β-Si3N4 in P63/m, temperature: 300, bands: hse06, carriers: electrons, doping: 19 by perturbation theory (r2SCAN) -> electronic contribution to the dielectric constant as entered in AMSET 4.0
BaGe2 in P6/mmm by r2SCAN -> average volume per atom 28.3 Å³/atom [experiment: BaGe2 (I41/amd): volume 27.93 Å³/atom (diffraction)]
Zn2(SeO3)Cl2 in Pccn by r2SCAN+D4 -> enthalpy of formation -1.30 eV/atom
Pb2OF2 in P-4m2 by r2SCAN -> enthalpy of formation -1.77 eV/atom
Na5Ir2(HF2)F10 in C2, without spin polarization by r2SCAN -> average volume per atom 12.9 Å³/atom
MgH2 in Pa-3, temperature: 300, carriers: holes, doping: 19 by phonons at Γ and the response to a field (r2SCAN+rVV10) -> static dielectric constant used in AMSET 23.1, effective energy of the polar optical phonons 75 meV
BaPdO2 in Cmcm by r2SCAN, of the electrons alone, at long wavelengths -> optical birefringence 0.552, refractive index 2.260
KBF4 in I41/amd by r2SCAN+rVV10 -> calculated density 2.42 g/cc, decomposition energy ΔE_d (compound minus competing phases) 41 meV atom⁻¹, crystal binding energy relative to isolated atoms 5.04 eV/atom [experiment: KBF4 (orthorhombic, Pnma): density 2.505 g/cm³ (298 K)]
BaMgSe2 in Cmc2_1 by r2SCAN+rVV10 (remark: without LO-TO splitting) -> top zone-centre optical mode 319 cm⁻¹
Hg3NbF6 in P-31m by rev-vdW-DF2 -> average volume per atom 17.3 Å³/atom
BaYTe2 in P63/mmc by r2SCAN -> enthalpy of formation -1.79 eV/atom
Li5P in P-3m1 by r2SCAN -> calculated density 1.27 g/cc, crystal binding energy relative to isolated atoms 2.33 eV/atom, total DOS at the Fermi energy 0.073 per eV per atom
AgTaO3 in R-3c by r2SCAN -> computed minimum direct energy gap 2.42 eV
CsSeCN in Pnma by r2SCAN+rVV10 -> lowest optical phonon frequency at Γ 37 cm⁻¹, highest Γ-point phonon frequency including LO–TO splitting 2106 cm⁻¹
RhSi in P-62m by r2SCAN -> calculated density 7.10 g/cc, crystal binding energy relative to isolated atoms 5.70 eV/atom, total DOS at the Fermi energy 0.26 per eV per atom [experiment: RhSi (B20, P213): density 8.5 g/cm³ (X-ray density)]
ScZrPS in P4/mmm by r2SCAN -> computed energy band gap 0.00 eV